First-principles data

1. CsIn4Bi3 (P-3m1): r2SCAN+rVV10 V/N 39 Å³/atom
2. FeMn3 (R-3m): r2SCAN meta-GGA V/N 13 Å³/atom
3. Bi2O3 (bismuth sesquioxide) (R32): r2SCAN meta-GGA V/N 18 Å³/atom [expt.: Bi2O3 (P-421c): volume 16.91 Å³/atom (diffraction)]
4. Zn7Be5Si6O24 (P1): HSE06 hybrid DFT V/N 11 Å³/atom
5. K3Cu2Cl9 (C2/c): r2SCAN meta-GGA V/N 25 Å³/atom
6. Zn3RhAs3 (P21/m): r2SCAN+rVV10 V/N 19 Å³/atom
7. CuGe3 (P-3m1): r2SCAN meta-GGA V/N 20 Å³/atom
8. YFeSc2O6 (Ibca): r2SCAN+U V/N 12 Å³/atom
9. VO2 (vanadium(IV) oxide) (Pbcn): r2SCAN+U V/N 10 Å³/atom [expt.: VO2 (P21/c): volume 9.79 Å³/atom (diffraction)]
10. NiTi5N (Cmcm): r2SCAN meta-GGA V/N 14 Å³/atom
11. Fe3Ni2Cs5O10 (I-42d): r2SCAN+U V/N 18 Å³/atom
12. IrBi2Se5 (P2/m): r2SCAN+rVV10 V/N 26 Å³/atom
13. MgMn2Te3 (P4/nmm): r2SCAN+rVV10 V/N 28 Å³/atom
14. NiSi2N3 (Cmc21): r2SCAN meta-GGA V/N 10 Å³/atom
15. Ga2Cu3Sb3 (Imm2): r2SCAN+rVV10 V/N 21 Å³/atom
16. CaLiP (P-62m): r2SCAN meta-GGA V/N 19 Å³/atom